## KAl3(SO4)2(OH)6 [R-3m]
HSE06+D3 results
bulk modulus B: 70 GPa

## BaHo2CuO5 [Pnma]
DFT-LDA results
remark: 4f levels left out
calculated VBM–CBM gap: 0.59 eV

## CsCeCdSe3 [Cmcm]
GGA-PBE results
Ce spin moment: 1.00 Bohr magnetons

## L12 AlZr3
MS2 results
bulk modulus B: 103 GPa

## rock-salt EuSe
LAK results
orientation-averaged shear modulus G: 32.6 GPa
E_iso: 76.3 GPa
isotropic Poisson's ratio: 0.170
elastic tensor component C11: 106 GPa
elastic tensor component C12: 4.7 GPa
elastic tensor component C13: 4.7 GPa
measured: C11 116 GPa (cubic, 77 K), C12 12 GPa (cubic, 77 K)

## chalcopyrite AgInS2 [I-42d], on the r2SCAN structure
B3LYP results
calculated direct band gap: 1.72 eV
measured: band gap 1.87 eV (300 K)

## Zn2MoO7Te [P2_1]
B3LYP results
formation energy per atom: -1.70 eV atom⁻¹

## CeSi [Pnma]
r2SCAN+D3 results
unit-cell edge length a: 8.220 Å
cell parameter along the b axis: 3.934 Å
unit-cell parameter c: 5.926 Å
measured: a = 8.3, b = 3.955, c = 5.952 Å (diffraction, on the paper's own axes)

## W [Im-3m]
r²SCAN results
mean atomic volume: 15.9 Å^3/atom
measured: volume 15.85 Å³/atom (298 K, diffraction)

## α-CsCl, on the r2SCAN+rVV10 structure
G₀W₀@r2SCAN results
calculated VBM–CBM gap: 8.46 eV
measured: band gap 8.3 eV (CsCl type, mostly low-temperature values)

## double perovskite WMgBa2O6, on the r2SCAN structure
PBE0 results
calculated direct band gap: 5.16 eV

## KTP-type RbTiO5P
DFT-LDA results
unit-cell edge length a: 12.794 Å
cell parameter along the b axis: 6.418 Å
unit-cell parameter c: 10.467 Å
measured: a = 12.995, b = 6.518, c = 10.582 Å (diffraction, on the paper's own axes)

## rock-salt KCl [Fm-3m]
GGA-PBEsol results
static relative permittivity: 5.2
measured: static permittivity 4.75 (298 K)

## MnP-type PdGe [Pnma]
r²SCAN results
mean atomic volume: 16.1 Å^3/atom
measured: volume 15.75 Å³/atom (diffraction)

## L12 ZrRh3 [Pm-3m]
r2SCANh results
bulk modulus B: 239 GPa

## zinc indium sulfide Zn3In2S6 [P3m1]
AM05 results
mean atomic volume: 21.3 Å^3/atom
measured: volume 22.29 Å³/atom (diffraction)